Compound & Symmetry & Case & Theory & Remark & Result & expt. \\
\hline
hexagonal O$_{3}$Y$_{2}$ & P$\bar{3}$m1 & - & HSE06 & - & calculated width of the largest electronic gap close to E$_{F}$ 5.751 eV; calculated electronic gap between occupied and empty levels 5.751 eV & O3Y2 (Ia-3): band gap = 5.6 eV (approximate value) \\
F$_{6}$GaIn$_{2}$Na & Fm$\bar{3}$m & neutral Li interstitial defect, 40-atom cell & r2SCAN+SOC & doubtful: this method may have relaxed the cell to another structure than the given one & calculated width of the largest electronic gap close to E$_{F}$ 3.041 eV & - \\
NbS$_{3}$-I & P$\bar{1}$ & - & GW (G₀W₀@r2SCAN) & - & calculated width of the largest electronic gap close to E$_{F}$ 0.989 eV; calculated electronic gap between occupied and empty levels 0.989 eV & band gap = 1.0 eV (photoconduction edge) \\
Cs4SSe & R-3m & neutral S vacancy, 24-atom cell & vdW-DF-cx & - & calculated width of the largest electronic gap close to E$_{F}$ 1.264 eV & - \\
cubic perovskite Cl$_{3}$CsMn & - & neutral O interstitial defect, 30-atom cell & LDA & - & calculated width of the largest electronic gap close to E$_{F}$ 1.705 eV; calculated electronic gap between occupied and empty levels 1.705 eV & - \\
BeAl2SiN4 & I-42m & Hg substituting for Al, 1 in 16 & DSH & - & calculated width of the largest electronic gap close to E$_{F}$ 3.195 eV; total spin magnetic moment of the cell 1 Bohr magnetons; largest single-site spin moment (m$_{max}$) 0.146 Bohr magnetons & - \\
Ga$_{2}$Se$_{2}$Te & I4$_{1}$md & In dopant on a Ga site, 1 in 12 & HSE06 & - & calculated width of the largest electronic gap close to E$_{F}$ 2.567 eV; calculated electronic gap between occupied and empty levels 2.567 eV & - \\
Rb$_{2}$S$_{3}$Si & C2/m & - & MS0 & - & calculated width of the largest electronic gap close to E$_{F}$ 3.491 eV; calculated electronic gap between occupied and empty levels 3.491 eV & - \\
Ba$_{3}$ClInS$_{4}$ & I4/mcm & neutral Ba monovacancy (10-fold site), 36-atom cell & TASK & - & calculated width of the largest electronic gap close to E$_{F}$ 4.141 eV; calculated electronic gap between occupied and empty levels 0.000 eV & - \\
Mg2AgF5 & Cmcm & Cl substituting for F (site 3 of 3), 1 in 30 & LDA & - & calculated width of the largest electronic gap close to E$_{F}$ 1.802 eV; calculated electronic gap between occupied and empty levels 1.802 eV & - \\
As$_{4}$CdIn$_{2}$Sn & I$\bar{4}$2m & Ga dopant on a Sn site, 1 in 4 & HSE06 & - & calculated width of the largest electronic gap close to E$_{F}$ 0.382 eV; calculated electronic gap between occupied and empty levels 0.000 eV & - \\
C$_{6}$Cd$_{2}$N$_{6}$Ru & P$\bar{3}$1m & As dopant on a N site, 5.56% As & r²SCAN & - & calculated width of the largest electronic gap close to E$_{F}$ 2.498 eV; calculated electronic gap between occupied and empty levels 2.498 eV & - \\
O$_{8}$Ta$_{2}$Zn$_{3}$ & C2/c & Co dopant on a Ta site, 1 in 4 & r2SCAN+rVV10 & - & calculated width of the largest electronic gap close to E$_{F}$ 1.069 eV; calculated electronic gap between occupied and empty levels 0.658 eV & undoped O8Ta2Zn3 (C2/c): band gap = 4.5 eV (powder, UV-Vis diffuse reflectance) \\
monoclinic O$_{2}$Zr & P2$_{1}$/c & - & DD-RSH-CAM & - & calculated width of the largest electronic gap close to E$_{F}$ 6.301 eV; calculated electronic gap between occupied and empty levels 6.301 eV & band gap = 5.5 eV \\
Al$_{2}$FeLaO$_{6}$ & R3 & neutral Al monovacancy (site 1 of 2), 40-atom cell & HSE06 & not the ground state & calculated width of the largest electronic gap close to E$_{F}$ 1.128 eV; calculated electronic gap between occupied and empty levels 0.000 eV; total spin magnetic moment of the cell 17 Bohr magnetons; largest single-site spin moment (m$_{max}$) 3.935 Bohr magnetons & - \\
CaO$_{3}$Ti & R$\bar{3}$ & S dopant on an O site, 1 in 24 & HISS & - & calculated width of the largest electronic gap close to E$_{F}$ 5.012 eV; calculated electronic gap between occupied and empty levels 5.012 eV & undoped CaO3Ti (orthorhombic, Pnma): band gap = 3.6 eV \\
CaCo$_{2}$P$_{2}$ & P3$_{2}$21 & Rh dopant on a Co site (site 2 of 2), 1 in 12 & HSE06 & doubtful: the k-points may have missed a band edge, or a crossing of bands & calculated width of the largest electronic gap close to E$_{F}$ 0.752 eV; calculated electronic gap between occupied and empty levels 0.752 eV & - \\
Mg$_{2}$NiO$_{3}$ & P$\bar{3}$m1 & neutral Mg monovacancy, 54-atom cell & HSE06 & - & calculated width of the largest electronic gap close to E$_{F}$ 2.896 eV; calculated electronic gap between occupied and empty levels 0.381 eV; total spin magnetic moment of the cell 16 Bohr magnetons; largest single-site spin moment (m$_{max}$) 1.727 Bohr magnetons & - \\
MgCdZnO3 & P63mc & - & r2SCAN+D3(BJ) & - & calculated width of the largest electronic gap close to E$_{F}$ 1.044 eV; calculated electronic gap between occupied and empty levels 1.044 eV & - \\
YCrO4F & C2/m & neutral Cr vacancy, 28-atom cell & LC-ωPBE & doubtful & calculated width of the largest electronic gap close to E$_{F}$ 7.070 eV & - \\
Cd$_{3}$Hg$_{3}$SeTe$_{5}$ & Cm & S dopant on a Te site (site 4 of 5), 10% S & r2SCANh & - & calculated width of the largest electronic gap close to E$_{F}$ 0.505 eV; calculated electronic gap between occupied and empty levels 0.505 eV & - \\
cubic MgO$_{2}$ & - & - & DD-RSH-CAM & - & calculated width of the largest electronic gap close to E$_{F}$ 9.226 eV; calculated electronic gap between occupied and empty levels 9.226 eV & MgO2 (Pa-3): optical gap = 4.41 eV (nanostructure, UV-Vis absorption) \\
pyrite-type N$_{2}$Si & - & - & GW (G₀W₀@HSE06) & - & calculated width of the largest electronic gap close to E$_{F}$ 7.382 eV; calculated electronic gap between occupied and empty levels 7.382 eV & - \\
In5GaP4As2 & P3m1 & - & HSE06 & - & calculated width of the largest electronic gap close to E$_{F}$ 0.961 eV; calculated electronic gap between occupied and empty levels 0.961 eV & - \\
AsPtSb & P2$_{1}$3 & - & HSE06 & - & calculated width of the largest electronic gap close to E$_{F}$ 0.329 eV; calculated electronic gap between occupied and empty levels 0.329 eV & - \\
AgCa$_{2}$Cl$_{6}$Li & R3 & neutral Ca monovacancy (site 2 of 2), 30-atom cell & HSE06 & - & calculated width of the largest electronic gap close to E$_{F}$ 3.684 eV; calculated electronic gap between occupied and empty levels 0.530 eV; largest single-site spin moment (m$_{max}$) 0.391 Bohr magnetons & - \\
La$_{2}$MoO$_{6}$ & I4$_{1}$/acd & W dopant on a Mo site, 1 in 4 & HSE06 & - & calculated width of the largest electronic gap close to E$_{F}$ 4.270 eV; calculated electronic gap between occupied and empty levels 4.270 eV & La2MoO6 (I41/acd): optical gap = 3.65 eV (at an unstated temperature, by reflection spectroscopy, on a powder) \\
In6NP5 & Pmm2 & - & HSE06 & - & calculated width of the largest electronic gap close to E$_{F}$ 0.372 eV; calculated electronic gap between occupied and empty levels 0.372 eV & - \\
CrF$_{6}$Hg & R$\bar{3}$ & neutral Cr monovacancy, 32-atom cell & B1WC & doubtful & calculated width of the largest electronic gap close to E$_{F}$ 0.613 eV & - \\
FNTh & R$\bar{3}$m & Zr dopant on a Th site, 1 in 8 & PBEsol & - & calculated width of the largest electronic gap close to E$_{F}$ 2.172 eV; calculated electronic gap between occupied and empty levels 2.172 eV & undoped FNTh (R-3m): band gap = 3.0 eV (approximate experimental value) \\
SZn & P3m1 & - & SCAN & - & calculated width of the largest electronic gap close to E$_{F}$ 2.671 eV; calculated electronic gap between occupied and empty levels 2.671 eV & SZn (zincblende, F-43m): band gap = 3.66 eV (300 K) \\
AlNbO$_{7}$Sc$_{2}$ & Cm & neutral O monovacancy (site 2 of 5), 33-atom cell & DSH & - & calculated width of the largest electronic gap close to E$_{F}$ 3.870 eV; calculated electronic gap between occupied and empty levels 3.393 eV & - \\